Computed values

CGa6SnTa2 (No. 166) by GGA-PBEsol => volume 17.2 Å³/atom
CoIn5Th (No. 123) by phonons alone in PBEsol, at 300 K => mean free path of electrons at 300 K 8.2 nm
LiMgTl2 (No. 225) by GGA-PBEsol => formation energy -0.18 eV/atom
NaW3Se9 (P1) by r²SCAN+rVV10 => density 6.86 g/cm³, energy above competing phases 70 meV/atom, cohesive energy 4.41 eV/atom, states at Fermi level 0.07 per eV per atom
GeK2P2 (No. 72) by r²SCAN+rVV10 => change of the mean refractive index with pressure 10.48 10⁻³ per GPa, largest stress-optic coefficient 31.54 per TPa, largest acousto-optic figure of merit for longitudinal sound 20.22 10⁻¹⁵ s³/kg, largest Brillouin figure n⁷p²/ρv 926 10⁻⁹ m² s/kg
Ba4Hg3 (I-43d) by GGA-PBE => volume 42.3 Å³/atom
As2OSr4 (No. 139) by PBEsol, of the electrons alone, at long wavelengths => refractive index 2.841, birefringence 0.146
BeH4N2 (No. 72) by HSE => theoretical least direct gap 4.73 eV
Ba2S4Zr (No. 139) by r²SCAN+rVV10 => theoretical least direct gap 1.04 eV
BaI2 (No. 31) by r²SCAN => formation energy -2.07 eV/atom; vs experimental value: BaI2 (Pnma): formation enthalpy -602 kJ/mol (298 K)
MoTe8W3 (No. 187) by the Wannier-Mott model (on r²SCAN's masses and permittivity) => radius of the exciton by the Wannier-Mott model 19.6 Å, binding energy of the exciton by the Wannier-Mott model 0.027 eV
BeNi2Si2 (No. 164) by r²SCAN => phonon-limited resistivity at 300 K 7.0 μΩ cm
Cs2S5Sn2 (No. 215) by r²SCAN+rVV10 => formation energy -0.88 eV/atom
BCTh (No. 63) by GGA-PBE => theoretical band gap 0.00 eV
Cu2Sr (No. 141) by r²SCAN => net magnetic moment 0.00 μB/atom
C3Ca2 (No. 12) by HSE => theoretical band gap 1.77 eV
LiAuAl (P63/mmc) by r²SCAN, from the optical spectrum => plasma energy of the free electrons 7.37 eV
2H-MoTe2 by HSE => theoretical band gap 1.10 eV; vs experimental value: band gap 1.0 eV (2H, bulk, indirect)
cubic BaO3Pb by r²SCAN+rVV10 => formation energy -1.97 eV/atom
Ba6Br2HN3 (No. 164) by r²SCAN+rVV10 => net magnetic moment 0.00 μB/atom
CdP2Si chalcopyrite by r²SCAN+rVV10 => hole mass in the heaviest direction 0.55 mₑ, holes' distance to the next band at their edge 0.28 eV, electrons' least distance to the next band, among the states near their edge 0.67 eV, holes' least distance to the next band, among the states near their edge 0.21 eV, distance from the electrons' edge to the other spin's 0.00 eV, distance from the holes' edge to the other spin's 0.00 eV; vs experimental value: hole mass 0.7 m_e (chalcopyrite)
B4Mn2V (No. 71) by phonons alone in PBEsol, with the spins held in order, at 300 K => phonon-limited resistivity at 300 K 16.25 μΩ cm, phonon-limited mean free path of electrons at 300 K 8.3 nm
FeSe2Tl (No. 12) by HSE => theoretical least direct gap 1.99 eV
rock-salt AsSc (No. 225) by GGA-PBEsol => volume 19.8 Å³/atom; vs experimental value: volume 20.39 Å³/atom (diffraction)
PdBe5 (F-43m), wavelength: 633, thickness: 10 by r²SCAN, for the best-conducting or the mean polarisation (remark: above a zero of ε1 at 0.57 eV that is too damped to count) => energy of the lowest plasmon for the best-conducting or the mean polarisation 19.39 eV
ErIn2Pm (No. 225) by PBEsol, quasi-harmonic to first order => mean linear thermal expansion from 300 to 1000 K by PBEsol 15.0 10⁻⁶/K, mean linear thermal expansion at 300 K by PBEsol 14.4 10⁻⁶/K, mean Grüneisen parameter at 300 K by PBEsol 1.70
CeCs2F6 (No. 164) by HSE => theoretical least direct gap 5.48 eV
YCI (C2/m), wavelength: 633, thickness: 10 by PBEsol, for the best-conducting or the mean polarisation => energy of the lowest plasmon for the best-conducting or the mean polarisation 2.13 eV
AgNa2Sb (No. 63) by derived from G0W0@r²SCAN (with r²SCAN's spin-orbit coupling added) => theoretical mismatch between 0.8 eV and the gap by G0W0 with spin-orbit coupling 0.47 eV
Ge2Lu3NiZn3 (No. 189) by r²SCAN => net magnetic moment 0.00 μB/atom
HfLi8O6 (No. 148) by HSE => net magnetic moment 0.00 μB/atom
Ac2BaTe4 (No. 122) by r²SCAN+rVV10 => static dielectric constant 17.0